DFT results

Compound, Symmetry, Case, Functional, Remark, Largest spin moment on one atom [μB], measured
monoclinic Sr6Ru2MnO12 (strontium ruthenium manganese oxide), C2/m, -, r²SCAN, -, 3.580, -
rhombohedral Bi2RuFeO6 (bismuth ruthenium iron oxide), R3, -, GGA-PBE, -, 3.526, -
orthorhombic BaCr4Bi12 intermetallic, Immm, -, GGA-PBE, -, 3.150, -
tetragonal CoZnTe2 (cobalt zinc telluride), P-4m2, (001) in-plane biaxial strain of -1.5%, r²SCAN, -, 2.053, -
orthorhombic Co1 F5 Li5 O1, Cmmm, -, PBE+U, -, 2.750, -
tetragonal CoTaO4 (cobalt tantalum oxide), I4_1md, -, PBE+U, -, 3.060, -
monoclinic Sr3CoRhO6 (strontium cobalt rhodium oxide), C2/c, -, PBE+U, -, 2.630, -
spinel mercury chromium sulfide, -, +1.5% [001] uniaxial strain, r²SCAN, -, 3.035, "unstrained HgCr2S4 (Fd-3m): ordered moment = 2.7 μB (for Cr, 1.5 K, neutron powder diffraction)"
monoclinic As1 Cu1 Mn2 Se4, Cm, -, LDA, -, 4.294, -
CrFeBr6 (chromium iron bromide), -, "nanosheet, in-plane εxx = εyy = +0.8%", revPBE, not the ground state, 3.804, -
monoclinic Mn2CrO4 (manganese chromium oxide), Cc, -, r²SCAN, -, 4.430, -
monoclinic Cs3Mn8O17 (cesium manganese oxide), C2/m, -, PBE+U, -, 3.600, -